First-principles data

DFT-r2SCAN gives hexagonal Co6VSi4 in No. 187 (at the lattice parameters of Co6ZrSi4) a magnetic moment of 0.32 μB/atom.
DFT-HSE06 predicts that orthorhombic Sr3MnFeO7 in No. 63 (remark: not the ground state) has a calculated electronic band gap of 0.00 eV.
PET-OMat-S (machine-learned potential) gives rhombohedral La2YNi9 in No. 166 a formation energy per atom of -0.34 eV/atom.
DFT-HSE06 gives monoclinic Rb3KCu2P2 in No. 6 an a of 6.252 Å, a lattice constant b of 5.997 Å, a unit cell dimension c of 6.489 Å, a mass density of 3.473 g/cm³, an average distance from each atom to its closest neighbor of 2.846 Å and a β angle of the conventional unit cell of 107.8 deg.
MACE-MPA-0 (machine-learned potential) predicts that rhombohedral Pt2RuAl4 in No. 160 has a shear modulus (VRH average) of 52.07 GPa, an E_VRH of 139.6 GPa, a C11 of 193.7 GPa, a C12 of 111.3 GPa, a C13 of 102.3 GPa and a C33 of 319.0 GPa.
DFT-PBEsol gives tetragonal Ag3Zn2F7 in No. 139 (pressure: 8 GPa) an atomic volume of 12.2 Å3/atom.
DFT-PBEsol predicts that trigonal InGaN2 in No. 164 has a median energy of optical excitations of 5.320 eV.
B3LYP predicts that wurtzite cadmium telluride in No. 186 ((10-10) plane strained biaxially by -1.6%) has a calculated electronic band gap of 1.69 eV. As measured, CdTe (wurtzite, P63mc) has a band gap of 1.53 eV (nanostructure, micro-photoluminescence).
DFT-HSE06 gives trigonal Bi2CN2O2 in No. 164 ((10-10) plane strained biaxially by +2.4%) a calculated min. direct gap of 3.183 eV, a total energy per atom referenced to zero strain of 8.184 meV atom⁻¹ and a mean in-plane stress σ_∥ (positive = tensile) of 3.633 GPa.
DFT-r2SCAN gives rhombohedral In4Al3Sb2As5 in No. 160 ((10-10) plane strained biaxially by -2.4%) a unit cell dimension c of 71.91 Å, a mass density of 5.082 g/cm³, an average distance from each atom to its closest neighbor of 2.545 Å, a shortest Al nearest-neighbour distance of 2.416 Å, a largest Al–ligand distance in the first coordination shell of 2.636 Å and a strain perpendicular to the (10-10) plane of 1.817 %.
DFT-PBEsol predicts that CsGeO6Br in P312 (remark: doubtful: two programs disagree under PBEsol) has an electron band mass of 0.70 m₀.
DFT-PBEsol gives cubic BaHfPb2O6 in No. 216 (remark: doubtful) a m_h* (harmonic average over directions) of 1.753 m₀.
BLYP predicts that orthorhombic V3Co4Ge2Si2 in No. 71 has a density of states N(E) averaged over approximately E_F ± 0.4 eV of 0.966 states/eV per atom.
DFT-r2SCAN gives orthorhombic IrCoNi2Al4 in No. 47 an electron spin polarization in an energy window around E_F of -13.87 % and a max. atomic spin moment m_s of 1.123 μ_B.
DFT-HSE06 gives orthorhombic YAuOS in No. 67 ((001) plane strained biaxially by -1%) a largest Y–ligand distance in the first coordination shell of 2.240 Å and a strain perpendicular to the (001) plane of 0.926 %.
SevenNet-l3i5+D3(BJ) (machine-learned potential) gives rhombohedral LaCuF6 in No. 166 a formation energy per atom of -2.75 eV/atom.